orthorhombic IrS2 (Pnma) (r²SCAN-relaxed geometry) was studied in HSE06, where its calculated band gap equals 1.14 eV. In experiments on it, the optical gap is 0.9 eV (orthorhombic, polycrystal, p-type).

Within HSEsol, trigonal Pd3P2S8 (P-3m1) is found to have a calculated band gap of 2.67 eV. Measurements on it find an optical gap of 2.2 eV (approximate value).

perovskite NdGaO3 was studied in revTPSS (remark: 4f levels left out), where its calculated band gap equals 3.85 eV. As measured, it has a band gap of 3.8 eV (single crystal).

Within RPBE, inverse spinel CuFe2O4 (Imma) is found to have a calculated band gap of 0.00 eV.

K2Zn(CN)4 (Fd-3m) was studied in optB86b-vdW, where its calculated band gap equals 6.01 eV.

NaSi3BO8 (P-1) was studied in HSE06, where its calculated band gap equals 7.08 eV.

Within HISS, cubic SnTe (at the r2SCAN+rVV10 geometry) is found to have a calculated band gap of 0.26 eV. Measurements on it find a band gap of 0.2 eV.

Within HSEsol, Ba2B6O9(OH)4 (P21) is found to have a calculated band gap of 7.24 eV.

orthorhombic RbSb (P212121) (at the r2SCAN+rVV10 geometry) was studied in PBE0, where its calculated band gap equals 1.76 eV. In experiments on RbSb (P212121), the band gap is 0.88 eV.

orthorhombic IrSe2 (Pnma) (r²SCAN-relaxed geometry) was studied in HSE06, where its calculated band gap equals 0.67 eV. In experiments on IrSe2 (Pnma), the optical gap is 1.0 eV (300 K, direct, approximate).

Within revTPSS, cubic FeO (Fm-3m) is found to have a calculated band gap of 0.00 eV.

Within HSE06+D3, cubic Mg2Pb (Fm-3m) is found to have a calculated band gap of 0.26 eV.

Within HISS, tetragonal SrCu2O2 (I41/amd) (r²SCAN-relaxed geometry) is found to have a calculated band gap of 3.76 eV. When SrCu2O2 (I41/amd) is measured, the band gap is 3.3 eV.

pyrite-type CoSe2 was studied in HSE06+D3 (remark: D3 may have made this false), where its calculated band gap equals 0.00 eV. When CoSe2 (Pa-3) is measured, the band gap is 0 eV (a metal, no gap).

antifluorite Na2O was studied in PBE0, where its calculated band gap equals 4.18 eV.

monoclinic Ba2ZnSi2O7 (C2/c) was studied in B3LYP, where its calculated band gap equals 6.07 eV.

alpha-BeH2 (Ibam) was studied in AM05, where its calculated band gap equals 4.97 eV.

Within AM05, monoclinic EuPO4 (P21/c) is found to have a calculated band gap of 0.00 eV.

spinel ZnGa2O4 (r²SCAN-relaxed geometry) was studied in DD-RSH-CAM with spin-orbit coupling, where its calculated band gap equals 5.84 eV.

hexagonal CaZnOS (P63mc) (r²SCAN-relaxed geometry) was studied in r2SCANh, where its calculated band gap equals 4.07 eV. Experiment gives it a band gap of 3.7 eV (experimental value quoted from Sambrook et al. 2007).

Within HSEsol, pyrochlore La2Hf2O7 is found to have a calculated band gap of 5.86 eV. As measured, La2Hf2O7 (Fd-3m) has a band gap of 5.6 eV (film, photoconductivity).

Within B3LYP, chalcopyrite CuAlTe2 (at the r2SCAN+rVV10 geometry) is found to have a calculated band gap of 2.56 eV. Experiment gives it a band gap of 2.06 eV (approximate).

Within HSE06, BaFe2Se3 (Pnma) is found to have a calculated band gap of 1.97 eV. Experimentally, it has a band gap of 0.25 eV (single crystal, 300 K, optical conductivity onset from reflectivity).

pyrite-type PtSb2 (Pa-3) was studied in revPBE, where its calculated band gap equals 0.00 eV. Experimentally, it has a band gap of 0.11 eV (pyrite, little temperature dependence up to room temperature).

Within r2SCAN, corrected for spin-orbit coupling, Nd2Te3 (Pnma) (remark: 4f levels left out) is found to have a calculated band gap of 0.05 eV. Experimentally, Nd2Te3 (phase not stated) has a band gap of 0.8 eV.

Within r2SCAN+D3, orthorhombic KAg11V4O16 (Pbca) is found to have a calculated band gap of 1.09 eV.

wurtzite InN (P63mc) was studied in revPBE+D3, where its calculated band gap equals 0.00 eV. As measured, it has a band gap of 0.7 eV (wurtzite, 298 K, approximate).

Within LDA, orthorhombic BaZnOS (Cmcm) is found to have a calculated band gap of 2.02 eV. Experiment gives BaZnOS (Cmcm) a band gap of 3.9 eV (powder, diffuse reflectance).

YAG (Y3Al5O12) (r²SCAN-relaxed geometry) was studied in G0W0 from PBE, where its calculated band gap equals 7.16 eV. Experimentally, Y3Al5O12 (Ia-3d) has a band gap of 6.5 eV.

rock-salt BaO (Fm-3m) was studied in optB88-vdW, where its calculated band gap equals 2.07 eV. As measured, it has a band gap of 4.0 eV (rocksalt).

CsTbCdSe3 (Cmcm) was studied in PBE+D3 (remark: 4f levels left out), where its calculated band gap equals 2.12 eV. As measured, CsTbCdSe3 (Cmcm) has a band gap of 2.67 eV (single crystal, (010) face).

Within G0W0 from r2SCAN, plus r2SCAN's shift by spin-orbit coupling, monoclinic CsSbS2 (P21/c) (at the r2SCAN+rVV10 geometry) is found to have a calculated band gap of 3.11 eV.